cubic CsPbCl3 in Pm-3m; PBE; Hill shear modulus 9.37 GPa; aggregate Young's modulus Y (VRH) 24.60 GPa; elastic modulus C11 49.30 GPa; elastic modulus C12 8.12 GPa; elastic modulus C44 5.18 GPa; vs measured: shear modulus 5.67 GPa (cubic perovskite, 323 K, Hill average of single-crystal constants, pulse ultrasonic elastic constants), C44 5.04 GPa (by ultrasound)
Al4SSe2Te in P3m1, no. 156; PET-OMat-S+D3(BJ) (machine-learned potential); Hill shear modulus 17.77 GPa; aggregate Young's modulus Y (VRH) 44.32 GPa; elastic modulus C11 87.77 GPa; elastic modulus C12 20.91 GPa; elastic modulus C13 10.36 GPa; elastic modulus C33 34.34 GPa
W3Nb in Cmmm; MACE-MPA-0 (machine-learned potential); Hill shear modulus 124.8 GPa; aggregate Young's modulus Y (VRH) 331.9 GPa; Poisson's ratio from the Hill-averaged bulk and shear moduli 0.330; isotropic aggregate VP 5.507 km s⁻¹; polycrystalline transverse sound velocity 2.777 km s⁻¹; Debye temperature from elastic constants 363.9 K
NbMoN2 in P-3m1; PET-OMAD-S (machine-learned potential); Hill shear modulus 201.0 GPa; aggregate Young's modulus Y (VRH) 501.1 GPa; elastic modulus C11 513.0 GPa; elastic modulus C12 210.0 GPa; elastic modulus C13 207.5 GPa; elastic modulus C33 719.8 GPa
InGa5P5Sb in P3m1; GFN1-xTB (tight binding); Hill shear modulus 32.07 GPa; aggregate Young's modulus Y (VRH) 83.29 GPa; elastic modulus C11 112.8 GPa; elastic modulus C12 50.89 GPa; elastic modulus C13 36.99 GPa; elastic modulus C33 146.3 GPa
rock salt PbSe in Fm-3m, no. 225; PBEsol; Hill shear modulus 30.18 GPa; aggregate Young's modulus Y (VRH) 76.26 GPa; elastic modulus C11 138.6 GPa; elastic modulus C12 11.30 GPa; elastic modulus C44 17.36 GPa; vs measured: shear modulus 25.9 GPa (clausthalite), Young's modulus 65.2 GPa (300 K, from measured sound speeds, ultrasonic pulse-echo), C11 117.8 GPa (cubic, single crystal, 298 K), C12 19 GPa (cubic), C44 15.91 GPa (298 K)
TaCu5 in P6322; PET-MAD-S 1.6 (machine-learned potential); Hill shear modulus 59.22 GPa; aggregate Young's modulus Y (VRH) 158.3 GPa; elastic modulus C11 269.3 GPa; elastic modulus C12 140.9 GPa; elastic modulus C13 88.52 GPa; elastic modulus C33 284.1 GPa
R8 Si in R-3, no. 148; SCC-DFTB (tight binding); Hill shear modulus 61.98 GPa; aggregate Young's modulus Y (VRH) 154.1 GPa; relative energy ΔE vs. the lonsdaleite-type polymorph 217.3 meV/atom; Poisson's ratio from the Hill-averaged bulk and shear moduli 0.243; estimated Vickers hardness (empirical correlation) 9.358 GPa; vs measured: Si (Fd-3m): shear modulus 64 GPa (300 K), Poisson's ratio 0.22 (298 K), microindentation hardness 1100 kgf/mm² (293 K, as cast); Si (diamond, Fd-3m): Young's modulus 160 GPa
ZrGeTe in P4/nmm; LDA; Hill shear modulus 56.73 GPa; aggregate Young's modulus Y (VRH) 142.8 GPa; elastic modulus C11 176.1 GPa; elastic modulus C12 68.04 GPa; elastic modulus C13 82.66 GPa; elastic modulus C33 101.3 GPa
Cu2Na in Fd-3m, no. 227; PET-OMat-S (machine-learned potential); Hill shear modulus 28.28 GPa; aggregate Young's modulus Y (VRH) 73.12 GPa; elastic modulus C11 91.80 GPa; elastic modulus C12 42.35 GPa; elastic modulus C44 30.93 GPa; Poisson's ratio from the Hill-averaged bulk and shear moduli 0.293
PbCd4S5 in C2/m; SevenNet-l3i5 (machine-learned potential); Hill shear modulus 26.51 GPa; aggregate Young's modulus Y (VRH) 70.10 GPa; Poisson's ratio from the Hill-averaged bulk and shear moduli 0.322; isotropic aggregate VP 4.052 km s⁻¹; polycrystalline transverse sound velocity 2.075 km s⁻¹; Debye temperature from elastic constants 246.8 K
cubic O3PbTi in Pm-3m, no. 221; PBEsol; Hill shear modulus 98.78 GPa; aggregate Young's modulus Y (VRH) 252.6 GPa; elastic modulus C11 318.1 GPa; elastic modulus C12 125.9 GPa; elastic modulus C44 100.6 GPa; vs measured: C11 234 GPa (cubic paraelectric, 783 K), C44 62 GPa (cubic paraelectric, 783 K); O3PbTi (P4mm): Young's modulus 81 GPa (298 K)